Crystal & Symmetry & Case & expt. & Functional & Remark & Result \\
\hline
MnGaGe & P4/nmm & +1.5% shear strain between [110] and [001] & - & DFT-r2SCAN & - & frequency of the lowest Γ-point optical mode (negative values denote imaginary frequencies) 92.46 cm⁻¹ \\
cubic RuPt$_{3}$ & Pm-3m & - & - & PBEsol+DMFT & - & long-time d-shell moment in the paramagnet (maximum over sites) 0.379 μ_B; largest unscreened (instantaneous) d-shell local moment 1.651 μ_B; quasiparticle mass renormalisation 1.141 \\
trigonal Sr$_{2}$SI$_{2}$ & P-3m1 & - & - & PET-OMAD-S+D3(BJ) (machine-learned potential) & without LO-TO splitting & highest phonon wavenumber at q = 0 (without LO–TO splitting) 223 cm⁻¹ \\
rhombohedral Ga$_{7}$P$_{2}$N$_{4}$Sb & R3m & - & - & MACE-MPA-0 (machine-learned potential) & - & frequency of the lowest Γ-point optical mode (negative values denote imaginary frequencies) 21.05 cm⁻¹ \\
rhombohedral W$_{3}$PN$_{2}$ & R32 & - & - & DFT (LDA) & - & mean atomic volume 11.5 Å^3/atom \\
cubic MnRuAuAl & F-43m & - & - & DFT-PBEsol & - & mean atomic volume 14.2 Å^3/atom \\
cubic Mg$_{3}$PCl$_{3}$ & Pm-3m & - & - & PET-OMat-S (machine-learned potential) & - & incompressibility 54 GPa \\
rhombohedral YMgNS & R-3m & - & - & optB86b-vdW & - & computed smallest direct gap 2.187 eV \\
silver & - & -1.5% biaxial strain in the (111) plane & unstrained Ag (Fm-3m): volume 16.87 Å³/atom (diffraction) & optB86b-vdW & - & mean atomic volume 16.8 Å^3/atom \\
rhombohedral Al$_{2}$HfN$_{2}$ & R-3m & - & - & BEEF-vdW & - & formation energy from the elements -0.90 eV per atom \\
tetragonal lead scandium tantalate & P4/mmm & - & - & MACE-MPA-0 (machine-learned potential) & - & frequency of the lowest Γ-point optical mode (negative values denote imaginary frequencies) -142.2 cm⁻¹ \\
tetragonal Pd$_{5}$In & P4/mmm & on the lattice of Au5In & - & DFT-r2SCAN & - & product of resistivity and electron mean free path along the c direction 13.34 10⁻¹⁶ Ω m² \\
orthorhombic Ti$_{2}$ZnGa$_{5}$ & Cmmm & - & - & DFT-r2SCAN & - & mean atomic volume 15.4 Å^3/atom \\
monoclinic K$_{2}$PdS$_{3}$ & C2/m & - & - & SevenNet-l3i5 (machine-learned potential) & - & incompressibility 42 GPa \\
tetragonal AgCuZnSiTe$_{4}$ & I-4 & - & - & r²SCAN+D4 & - & mean atomic volume 27.8 Å^3/atom \\
tetragonal dimanganese boride & I4/mcm & +2% biaxial strain in the (100) plane, other dimensions held & - & DFT-HSE06 & - & average DOS within approximately ±0.2 eV of the Fermi level 0.501 states/eV per atom; total energy per atom referenced to zero strain 17.04 meV/atom; ⟨σ$_{∥}$⟩ (tension positive) 15.56 GPa \\